Simulation summary

Ti2IrPtSi4 [Pm], point defect Sc_{Ti} (site 2 of 2), x_Sc = 25% | r2SCAN | density of states within about 0.4 eV of the Fermi level: 0.437 states/eV per atom
MgGeN2(11-20) slab [P3m1], slab thickness = 4.8 Å | PET-OMat-S (machine-learned potential) | surface energy: 1.2 J/m²
TaFe2 [Fd-3m] | PBEsol | density of states within about 0.4 eV of the Fermi level: 1.233 states/eV per atom | spin polarisation near the Fermi level: -12.79 % | largest spin moment on one atom: 1.358 μB
ordered Ge0.5Si2.5N4 [I-4], point defect V_{N}[0] (next to 1 Ge and 2 Si), 28-atom host supercell, chemical potentials taken from the elemental phases | LDA | defect formation energy: 4.7 eV
ordered Pt3Si1.5Ge0.5 [C2/m] | PBE | density: 14.06 g/cm³ | mean distance to the nearest neighbour: 2.506 Å | lattice constant a: 12.20 Å | lattice constant b: 3.392 Å | lattice constant c: 7.575 Å | β of the conventional cell: 90.81 °
α-PtO2 [P63mc], ultrathin sheet, thickness of 4 layers | HSE06@PBE | calculated band gap: 2.9 eV [experiment: PtO2 (P-3m1): band gap 1.3 eV (film, optical)]
CuO(101) slab [P42/mmc], slab thickness = 12.6 Å | PBEsol | mean distance to the nearest neighbour: 1.884 Å | distance between the film's outermost nuclei: 11.13 Å | shortest distance between two atoms: 1.823 Å
Cu2Sb [P4/nmm] | r2SCAN | density of states within about 0.4 eV of the Fermi level: 0.274 states/eV per atom
ordered MoS0.5SeTe0.5 [P3m1], point defect P_{Te} (site 2 of 2), 1 in every 6 substituted | MACE-MPA-0+D3(BJ) (machine-learned potential) | substitution energy: -0.1 eV
Mg2Be4P3N [Cm], (010) surface, 7.0 Å film | PBEsol | mean distance to the nearest neighbour: 1.987 Å | distance between the film's outermost nuclei: 6.070 Å | shortest distance between two atoms: 1.656 Å
SnPtS4 [C2/m], ultrathin sheet, thickness of 2 layers | r²SCAN+D3(BJ) | electron affinity: 5.1 eV
fluorite CaF2, point defect V_{F}[0], fluorine-rich, 24 atoms/cell | WC (remark: doubtful) | defect formation energy: 7.4 eV
double perovskite Ba2YNbO6 | HSE06@PBE | calculated band gap: 4.9 eV [experiment: band gap 3.8 eV (powder, diffuse reflectance)]
D03 Ta3W | EAM (force field) | shear modulus (Hill average): 82.61 GPa | Young's modulus (Hill average): 220.1 GPa | energy of mixing from Ta and W in the Im-3m structure: -16.44 meV/atom | Poisson's ratio (Hill average): 0.332 | longitudinal speed of sound in a polycrystal: 4.344 km/s | transverse speed of sound in a polycrystal: 2.179 km/s
Ta2WMo [Immm], (010) surface, 6.9 Å film | PBEsol | mean distance to the nearest neighbour: 2.723 Å | distance between the film's outermost nuclei: 4.635 Å | shortest distance between two atoms: 2.689 Å
rutile MoO2(100) slab, slab thickness = 4.6 Å | PBEsol | net moment: 0.4 μB per atom